Simulation summary

ordered Rb0.5Li0.5GaS2 (I-4), (100) plane strained biaxially by +3%, remaining dimensions unchanged
functional: r2SCAN
theoretical band gap Eg: 2.81 eV

GaAl5SbAs5 (P3m1), -1.5% (0001) biaxial strain
functional: evGW0@r2SCAN
theoretical band gap Eg: 1.30 eV

open-framework Si (Si24), +0.5% (010) biaxial strain
functional: DD-r2SCANH
theoretical band gap Eg: 1.08 eV
measured: unstrained Si (Si24, orthorhombic, Cmcm): band gap 1.3 eV (direct, approximate value)

CrCoNi2 (P4/mmm), on the lattice of CrCoPt2
functional: HISS
remark: doubtful: it relaxed to a cell whose proportions differ from the given one's by over 8%
theoretical band gap Eg: 0.00 eV

MgGeN2 (I-42d), at 9 GPa
functional: HSE06
theoretical band gap Eg: 4.35 eV
measured: MgGeN2 (Pna21): band gap 4.28 eV (film, optical transmittance)

CdAt2 (R-3m), at 1.5 GPa
functional: HSE06+D3
theoretical band gap Eg: 2.09 eV

RuNiCuAl2 (I4mm), +2.4% [110] uniaxial strain
functional: HSE06
theoretical band gap Eg: 0.00 eV

CaLaGaSi (Amm2)
functional: TASK
theoretical band gap Eg: 0.00 eV

InCu4Sn (F-43m), same cell size and shape as AgCu4Sn
functional: vdW-DF-cx
theoretical band gap Eg: 0.00 eV

V2Fe (C2/c), same cell size and shape as Mn2Fe
functional: HSE03
theoretical band gap Eg: 0.00 eV

BaMgB2O5 (C2), +0.5% (100) biaxial strain
functional: HSE12s
theoretical band gap Eg: 6.43 eV

VMo3N4 (P-6m2), +2.4% [0001]/[1-100] shear strain
functional: HISS
theoretical band gap Eg: 0.00 eV

TeSe2 (C2)
functional: DD-r2SCANH
theoretical band gap Eg: 1.09 eV

BeZn3Se3Te (P3m1)
functional: HSE06
theoretical band gap Eg: 1.72 eV

ordered HfPtGe0.5Sn0.5 (R3m)
functional: HSE06
theoretical band gap Eg: 1.32 eV

Cu2CdSnSeTe3 (Cm), +1.5% [010] uniaxial strain
functional: HSE06
theoretical band gap Eg: 0.65 eV

Ca3MgF8 (Immm)
functional: PBEsol
theoretical band gap Eg: 6.71 eV

Y6P3TeS2 (C2/m), +3.38% [100]/[010] shear strain
functional: r2SCAN
theoretical band gap Eg: 0.00 eV

LaRuGeSi2 (Fmm2)
functional: HISS
theoretical band gap Eg: 0.00 eV

Ba4AsBiO (I4mm)
functional: r2SCAN
theoretical band gap Eg: 0.93 eV

ordered In0.75Al0.25P (Pmm2), same cell size and shape as In3AlAs4
functional: PBEsol
theoretical band gap Eg: 0.49 eV
measured: In0.75Al0.25P (alloy, P63mc): band gap 2.05 eV (nanostructure, 300 K, cathodoluminescence)

SnSi5 (I-4m2), +1.5% uniaxial strain along [001]
functional: revPBE0
theoretical band gap Eg: 1.53 eV

Zr4PdPt (P4/mmm)
functional: HSE06
theoretical band gap Eg: 0.00 eV

LaTaN2O (Pmc21)
functional: HSE06
theoretical band gap Eg: 2.02 eV
measured: LaTaN2O (monoclinic perovskite, C2/m): band gap 1.95 eV (powder, UV-vis diffuse reflectance)

monoclinic KO3Cl (P21/m)
functional: r2SCAN
theoretical band gap Eg: 6.01 eV
measured: band gap 8.0 eV (reflection and photoemission yield spectra)

Cd2InPN4 (Pmn21), same cell size and shape as Mg2InPN4
functional: PBEsol
theoretical band gap Eg: 0.81 eV

MnCo2Sn3 (Cmmm), -1% (100) biaxial strain
functional: PBEsol+DMFT
theoretical band gap Eg: 0.00 eV

zinc-blende CdTe (F-43m)
functional: vdW-DF-cx
theoretical band gap Eg: 0.57 eV
measured: band gap 1.5 eV (zinc blende)

Mg2Rh3In (Cmmm), -1.5% [100] uniaxial strain
functional: HSE06
theoretical band gap Eg: 0.00 eV

HPbOI (C2/m)
functional: GW (G0W0 from PBEsol)
theoretical band gap Eg: 3.05 eV

KSnFI2 (P21/m)
functional: vdW-DF2
theoretical band gap Eg: 2.40 eV

W2B (I4/mcm), under uniaxial strain of +4.5% in the [100] direction, other dimensions fixed
functional: r2SCAN+SOC
theoretical band gap Eg: 0.00 eV
measured: unstrained W2B (I4/mcm): band gap 0 eV (a metal, no gap)